Calculated properties

Al2Ge2La (P-3m1) / a learned potential, Reuss's bound at 300 K, on a structure that the potential relaxed and DFT didn't / Reuss bulk modulus at 300 K by a learned potential 72.1 GPa
alumina (R-3c) / a learned potential, Reuss's bound at 300 K, on a structure that the potential relaxed and DFT didn't / Reuss bulk modulus at 300 K by a learned potential 254.2 GPa [observed: bulk modulus 254 GPa (corundum, polycrystal, 298 K)]
Al2LaSi2 (P-3m1) / a learned potential, Reuss's bound at 300 K, on a structure that the potential relaxed and DFT didn't / Reuss bulk modulus at 300 K by a learned potential 78.4 GPa
CsCl-type PdSc / a learned potential, Reuss's bound at 300 K, on a structure that the potential relaxed and DFT didn't / Reuss bulk modulus at 300 K by a learned potential 119.5 GPa
Na4NiO4 (P-1) / a learned potential, Reuss's bound at 300 K, on a structure that the potential relaxed and DFT didn't / Reuss bulk modulus at 300 K by a learned potential 51.4 GPa
Al2O5Si (Pnnm) / a learned potential, Reuss's bound at 300 K, on a structure that the potential relaxed and DFT didn't / Reuss bulk modulus at 300 K by a learned potential 154.3 GPa [observed: bulk modulus 144.2 GPa (single crystal, single-crystal X-ray diffraction to 9.8 GPa)]
GaHf3N2 (P6_3/mmc) / a learned potential, Reuss's bound at 300 K, on a structure that the potential relaxed and DFT didn't / Reuss bulk modulus at 300 K by a learned potential 192.3 GPa
wurtzite-derived zinc silicon nitride / a learned potential, Reuss's bound at 300 K, on a structure that the potential relaxed and DFT didn't / Reuss bulk modulus at 300 K by a learned potential 208.4 GPa